We ran SevenNet-0 (machine-learned potential) on trigonal Hf2NbCr3N6 [P3m1, no. 156] (P = 7.5 GPa) and found that its volume per atom is 10 Å3/atom.

When trigonal NbTaTiN3 [P3m1, no. 156] is calculated with LAK, the volume per atom is 11 Å3/atom.

We ran SevenNet-0 (machine-learned potential) on trigonal MgSr2Te3 [P-3m1, no. 164] (P-3m1 site ordering, fraction of unlike pairs = 17%) and found that its volume per atom is 34 Å3/atom.

When monoclinic La5Si4 [C2/m, no. 12] is calculated with PET-OMAD-S (machine-learned potential), the volume per atom is 26 Å3/atom. Experimentally, La5Si4 (P41212) has a volume of 27.78 Å³/atom (diffraction).